Computed values

1. Ni3In3Sb2 (Pmm2), on the lattice of Ag3In3Sb2: PBE electronic density of states near the Fermi level (within about 0.2 eV) 0.822 states/eV per atom
2. AgIInP (R3m, No. 160), using the NaInPI cell parameters: PBEsol electronic density of states near the Fermi level (within about 0.2 eV) 0.269 states/eV per atom, Fermi-surface average of v_F 5.579 10⁵ m/s
3. CSi4 (Imma, No. 74): GFN1-xTB (tight binding) electronic density of states near the Fermi level (within about 0.2 eV) 0.281 states/eV per atom
4. AlC2Mn6Ni (P4/mmm, No. 123): r²SCAN electronic density of states near the Fermi level (within about 0.2 eV) 0.394 states/eV per atom, spin polarisation of the electronic states near the Fermi level -4.02 %, maximum local spin moment 2.925 μ_B
5. MnTe (P63/mmc), +2.25% shear strain between [0001] and [1-100]: PBEsol (remark: doubtful) electronic density of states near the Fermi level (within about 0.2 eV) 0.351 states/eV per atom
6. TiW2NbSi4 (Pmm2), -1% uniaxial strain along [010]: LDA electronic density of states near the Fermi level (within about 0.2 eV) 0.504 states/eV per atom
7. WSiC2 (P3m1), +4.5% shear strain between [11-20] and [1-100]: LAK electronic density of states near the Fermi level (within about 0.2 eV) 0.362 states/eV per atom
8. NbO6Pb2Sn (P4/mmm, No. 123): PBEsol electronic density of states near the Fermi level (within about 0.2 eV) 0.487 states/eV per atom
9. GaAlNSb (Pmc21), on the lattice of GaAlNAs: PBE electronic density of states near the Fermi level (within about 0.2 eV) 0.154 states/eV per atom
10. Ti5CN4 (C2/m), -3% biaxial strain in the (001) plane: PBEsol electronic density of states near the Fermi level (within about 0.2 eV) 0.342 states/eV per atom, strain-induced change in total energy 37.74 meV per atom, half-trace of the in-plane stress tensor (compression negative) -22.28 GPa
11. As2NdRh2 (P4/nmm, No. 129): PBE (remark: doubtful) electronic density of states near the Fermi level (within about 0.2 eV) 0.920 states/eV per atom, spin polarisation of the electronic states near the Fermi level 36.63 %
12. rutile O2V, ε_biax = +1.6% in the (100) plane: PBEsol electronic density of states near the Fermi level (within about 0.2 eV) 0.518 states/eV per atom, spin polarisation of the electronic states near the Fermi level 92.72 %, maximum local spin moment 1.035 μ_B, strain-induced change in total energy 4.494 meV per atom, half-trace of the in-plane stress tensor (compression negative) 4.937 GPa
13. Au2LaSi2 (I4/mmm, No. 139): WC electronic density of states near the Fermi level (within about 0.2 eV) 0.275 states/eV per atom
14. ordered W0.5Mo0.5N (Imm2, No. 44): r²SCAN electronic density of states near the Fermi level (within about 0.2 eV) 0.507 states/eV per atom, Fermi-surface average of v_F 6.025 10⁵ m/s
15. GaGe2SbTe5 (P3m1, No. 156), ε_biax = +2% in the (0001) plane: LDA (remark: doubtful) electronic density of states near the Fermi level (within about 0.2 eV) 0.250 states/eV per atom
16. MoReS3Se, ultrathin sheet, -1% in-plane biaxial strain: PBE electronic density of states near the Fermi level (within about 0.2 eV) 0.513 states/eV per atom, strain-induced change in total energy 1.956 meV per atom, mean in-plane stress (σ_xx + σ_yy)/2 (negative in compression) -1.082 N/m
17. fcc Cd: PBEsol electronic density of states near the Fermi level (within about 0.2 eV) 0.378 states/eV per atom, Fermi-surface average of v_F 14.48 10⁵ m/s, C11 87.49 GPa, C12 47.58 GPa, C44 -3.73 GPa
18. half-Heusler MnNiSb: PBEsol+SOC electronic density of states near the Fermi level (within about 0.2 eV) 0.241 states/eV per atom, Fermi-surface average of v_F 8.137 10⁵ m/s, maximum local spin moment 3.559 μ_B; vs experimental value: ordered moment 3.85 μB (for Mn, XMCD sum rules)
19. CuGaPt (F-43m, No. 216), using the PtCuAl cell parameters: r2SCAN+rVV10 electronic density of states near the Fermi level (within about 0.2 eV) 0.392 states/eV per atom, Fermi-surface average of v_F 9.652 10⁵ m/s
20. PdPtGe (Pm): PBE electronic density of states near the Fermi level (within about 0.2 eV) 0.239 states/eV per atom
21. NbRhCoAg (Pmmm), +1% biaxial strain in the (001) plane: WC electronic density of states near the Fermi level (within about 0.2 eV) 0.256 states/eV per atom, Fermi-surface average of v_F 3.708 10⁵ m/s
22. Pb3C2Ge (I-4m2): r²SCAN (remark: doubtful) electronic density of states near the Fermi level (within about 0.2 eV) 0.411 states/eV per atom
23. CaSb2Zn2 (P-3m1, No. 164), ε_biax = -1.5% in the (0001) plane: LDA electronic density of states near the Fermi level (within about 0.2 eV) 0.041 states/eV per atom, strain-induced change in total energy 4.036 meV per atom, half-trace of the in-plane stress tensor (compression negative) -1.804 GPa
24. Co3NiGe4 (R3): PBEsol electronic density of states near the Fermi level (within about 0.2 eV) 0.469 states/eV per atom
25. GaInNSb (P3m1, No. 156): PBE+D3 electronic density of states near the Fermi level (within about 0.2 eV) 0.209 states/eV per atom
26. CuFeY (Imma, No. 74), ε_biax = -1% in the (001) plane: PBE electronic density of states near the Fermi level (within about 0.2 eV) 1.095 states/eV per atom, spin polarisation of the electronic states near the Fermi level -51.44 %, maximum local spin moment 1.723 μ_B, strain-induced change in total energy 1.057 meV per atom, half-trace of the in-plane stress tensor (compression negative) -1.247 GPa
27. antiperovskite BPbSc3, strained +3% in shear between [110] and [001]: PW91 electronic density of states near the Fermi level (within about 0.2 eV) 0.274 states/eV per atom
28. ordered PdTeSe0.5S0.5 (P3m1, No. 156): LDA electronic density of states near the Fermi level (within about 0.2 eV) 0.424 states/eV per atom
29. Ti2HfMoC4 (P2/m), +3.6% uniaxial strain along [001], other dimensions held: PBE electronic density of states near the Fermi level (within about 0.2 eV) 0.407 states/eV per atom, uniaxial normal stress (compression negative) 16.94 GPa
30. rock-salt HfN (Fm-3m, No. 225): PBE electronic density of states near the Fermi level (within about 0.2 eV) 0.303 states/eV per atom, Fermi-surface average of v_F 10.94 10⁵ m/s
31. ordered PdNiGe0.5Si1.5 (Pm, No. 6), ε_biax = +1.5% in the (001) plane: PBEsol electronic density of states near the Fermi level (within about 0.2 eV) 0.282 states/eV per atom, strain-induced change in total energy 3.751 meV per atom, half-trace of the in-plane stress tensor (compression negative) 3.057 GPa
32. Br2LaZr (R3m, No. 160), ε_biax = +1% in the (0001) plane: LDA (remark: doubtful: the average over energy may be far from the value at the Fermi level itself, and can even change the other way) electronic density of states near the Fermi level (within about 0.2 eV) 1.135 states/eV per atom